Benchmark for C4H4Li2O6 (Cc)

Volume: calculated: r2SCAN+rVV10 8.95 Å³/atom | lab: 9.27 Å³/atom (120 K, diffraction)